Computed values

Within DFT-r2SCAN, Ag3Cu [P4/mmm] is found to have a ρλ perpendicular to the c-axis of 8.198 10⁻¹⁶ Ω m² and an out-of-plane (c-axis) ρλ product of 9.460 10⁻¹⁶ Ω m².

Within DFT-PBEsol, SnAs3 [Pmm2] (remark: without LO-TO splitting) is found to have a maximum zone-center phonon frequency (no LO-TO splitting) of 189 cm⁻¹.

Sr6SiGeO2 [Imm2] (at 1.5 GPa) was studied in DFT-r2SCAN, where its distance from Ge to its farthest first-shell neighbor equals 3.945 angstrom and its volumetric strain equals -2.755 %.

Within HSE06+D3(BJ), BaO4 [P2/m] (remark: doubtful: it includes the strain energy of another functional's geometry) is found to have an enthalpy of formation of -0.9 eV per atom.

Within optPBE-vdW, BaSiO3 [Pm-3m] (on the lattice of SrSiO3) (remark: without LO-TO splitting) is found to have a maximum zone-center phonon frequency (no LO-TO splitting) of 585 cm⁻¹.

ordered In0.25Ga0.75As [Amm2] was studied in DFT-r2SCAN, where its V/N equals 25 Å³ per atom.

Within rVV10, Au2GeTe3 [Cmc21] (remark: doubtful: the cells may differ in a second way, such as a distortion that only some of them made, so their differences needn't come from the stated change) is found to have an enthalpy of formation of 0.0 eV per atom.

Within DFT-PBEsol, LiC2HO2 [P-1] is found to have a calculated min. direct gap of 3.251 eV.

Y2ZrInO [P4/mmm] was studied in DFT-r2SCAN, where its DOS within ~0.2 eV of EF equals 0.608 states/eV per atom, its unscreened plasma energy averaged over polarisation directions equals 3.264 eV, its Drude plasma frequency for light polarized in the basal plane equals 3.392 eV, its Drude ħω_p (c-axis component) equals 2.993 eV, its direction-averaged resistivity scaling figure of merit (ρ0λ) equals 21.35 10⁻¹⁶ Ω m² and its ρλ perpendicular to the c-axis equals 20.13 10⁻¹⁶ Ω m².

Within BEEF-vdW, Zr3Ti3MnCo2Pd3 [Cmm2] is found to have a calculated band gap of 0.0 eV.

Within r2SCAN+rVV10, CoRhAg2Te8 [C2/m] is found to have a DOS within ~0.4 eV of EF of 0.381 states/eV per atom and a formation energy referenced to the P2/m phases of RhAgTe4 and CoAgTe4 of -0.948 meV per atom.

Within r2SCAN+D3(BJ)-ATM, MgGeP2 [I-42d] is found to have a calculated band gap of 1.7 eV. Experimentally, MgGeP2 (sphalerite, F-43m) has a band gap of 2.0 eV.

WTa [Fd-3m] (on the lattice of WMo) was studied in r2SCAN+SOC (remark: doubtful), where its average Fermi velocity equals 6.949 10⁵ m/s.

AuCu3Zn4 [P4/mmm] (+3% shear strain between [100] and [001]) was studied in DFT-r2SCAN, where its frequency of the lowest Γ-point optical mode (negative values denote imaginary frequencies) equals 77.06 cm⁻¹.

TiAgAl [Immm] was studied in DFT-PBEsol, where its bulk modulus B0 equals 122 GPa.

Within DFT-r2SCAN, SrYGa [I4/mmm] is found to have a V/N of 32 Å³ per atom.

hexagonal La2O3 [P-3m1] (+1.5% uniaxial strain along [1-100], other dimensions held) was studied in DFT (LDA), where its calculated band gap equals 3.7 eV. When unstrained La2O3 (P-3m1) is measured, the band gap is 5.4 eV.

Within PET-MAD-S 1.6 (machine-learned potential), SnGe [F-43m] (-1.5% biaxial strain in the (110) plane) is found to have a V/N of 29 Å³ per atom.

Within DFT-r2SCAN, titanite-type CaSi2O5 [C2/c] is found to have a Γ-point frequency of the computational cell's topmost phonon branch of 1025 cm⁻¹.

Within DFT-HSE06, In3GaP3Bi [Cm] is found to have an enthalpy of formation of -0.2 eV per atom.

Within DFT (LDA), LiZn2AlSe4 [I-4] is found to have a harmonic average of the effective mass of holes over crystal directions of 0.404 m0.

KLi2As [R-3m] was studied in PET-OMAD-S+D3(BJ) (machine-learned potential) (remark: without LO-TO splitting), where its maximum zone-center phonon frequency (no LO-TO splitting) equals 440 cm⁻¹.

Within AM05, MgNiO2 [Pmmm] is found to have a total magnetic moment per atom of 0.0 μB/atom.

wurtzite CdTe (+1% biaxial strain in the (11-20) plane) was studied in PBEsol+D3(BJ), where its calculated min. direct gap equals 0.792 eV. In the lab, CdTe (P63mc) shows a band gap of 1.47 eV (film, UV-Vis absorption).

Within DFT (LDA), KLaSe2 [P6_3/mmc] is found to have a V/N of 30 Å³ per atom.

Within HISS, Co3Si [P6_3/mmc] (+2.4% uniaxial strain along [0001]) is found to have a calculated band gap of 0.0 eV. Experiment gives unstrained Co3Si (phase not stated) a band gap of 0 eV (metallic, no gap).

Fe2CoGe [P4/mmm] (+1% biaxial strain in the (100) plane) was studied in DFT-HSE06, where its DOS within ~0.2 eV of EF equals 0.272 states/eV per atom, its spin polarisation of the electronic states near the Fermi level equals -13.33 %, its largest atomic spin magnetic moment equals 3.227 μB, its E_strain equals 1.416 meV per atom and its mean in-plane normal stress in the tension-positive convention equals 1.959 GPa.

Mo6N [P-31m] was studied in HSE12s, where its DOS within ~0.2 eV of EF equals 0.656 states/eV per atom.

YCoRuP2 [F222] was studied in DFT-PBEsol, where its V/N equals 14 Å³ per atom.

Al4Nb7Mo [I4/mmm] was studied in DFT-PBEsol, where its DOS within ~0.4 eV of EF equals 0.797 states/eV per atom.

Within DFT-PBEsol, CaAuAl [P-62m] is found to have a C33 of 126.3 GPa, a C44 of 41.25 GPa, a polycrystalline Poisson's ratio ν (Hill average) of 0.294, an aggregate compressional wave velocity VP of 4.131 km/s, a S-wave velocity of the polycrystalline material of 2.231 km/s and a Debye temperature from elastic constants of 269.5 K.

NaCaP [F-43m] was studied in DFT-PBEsol, where its polycrystalline Poisson's ratio ν (Hill average) equals 0.242, its aggregate compressional wave velocity VP equals 5.942 km/s, its S-wave velocity of the polycrystalline material equals 3.468 km/s and its Debye temperature from elastic constants equals 390.4 K.